Compound & Symmetry & System & Theory & Remark & Calculated band gap [eV] & measured \\
\hline
potassium samarium selenide (KSmSe2) & R-3m & - & r2SCAN+SOC & - & 0.00 & - \\
Hf2TaMo3 & Cmm2 & - & DFT-HSE06 & - & 0.00 & - \\
aluminum gallium arsenide (Al2GaAs3) & R3 & - & DFT-HSE06 & - & 1.86 & - \\
Ag2 Hg1 O1 Si1 Te3 & Cm & - & HSEsol+SOC & - & 1.00 & - \\
tantalum iridium silicide (TaIrSi2) & Pmc21 & - & HSE03 & - & 0.00 & - \\
Br1 Cl2 I6 Sc3 & Cm & - & DD-r2SCANH & - & 4.70 & - \\
Cr-Pb compound CrPb2 & P6422 & - & LAK & - & 0.00 & - \\
strontium sodium fluoride (SrNa6F8) & R-3 & in the unit cell of SrAg6F8 & B3LYP & - & 7.56 & - \\
CuGa3P2Te2 & P-4m2 & - & HISS & - & 1.46 & - \\
GaNbO4 & F-43m & +1.5% uniaxial strain along [110] & N12 & - & 5.18 & - \\
As2 In5 N1 P2 & R3m & external pressure of 4 GPa & r2SCAN+D3(BJ)-ATM & - & 0.00 & - \\
Ta5C2Ge2Sn & R3m & - & r2SCAN+SOC & - & 0.00 & - \\
zincblende magnesium telluride & - & (001)-plane biaxial strain: +0.8% & DFT-HSE06 & - & 3.20 & unstrained MgTe (F-43m): band gap 3.5 eV (quoted in the Experimental column of Table 1) \\
Sc-Pb compound Sc2Pb & P63/mmc & - & DFT-r2SCAN & - & 0.00 & - \\
Cd2HgTe3 & Imm2 & - & DFT-PBEsol & doubtful: the gap is so narrow that the bands may be crossed or inverted & 0.14 & - \\
Cd1 Cs2 La2 Te6 Zn1 & Amm2 & - & ωB97X & - & 6.76 & - \\
magnesium zinc copper oxide (Mg2ZnCu2O5) & Imm2 & in the unit cell of Mg2ZnCd2O5 & DFT-PBEsol & - & 0.00 & - \\
Mg2 Se1 Te1 & R-3m & ε = +1% along [1-100], all other strain components zero & DFT-HSE06 & - & 1.12 & - \\
Ag3 Rb1 Se1 Te1 & P3m1 & - & DD-r2SCANH & - & 3.21 & - \\
Pb2SnSTe2 & P-3m1 & - & r2SCAN0 & - & 1.25 & - \\
MoCu & P21/m & on the lattice of MoAg & HSE12s+SOC & - & 0.00 & - \\
Sc-Hf-Ga compound Sc2HfGa & P4/mmm & - & HSEsol & - & 0.00 & - \\
C5 Si2 Ti1 W2 & R3m & +1% [0001] uniaxial strain & DFT-HSE06 & - & 0.00 & - \\
potassium iridium sulfide (KIrS2) & R3m & +3% [0001] uniaxial strain & SOGGA11-X & - & 4.36 & - \\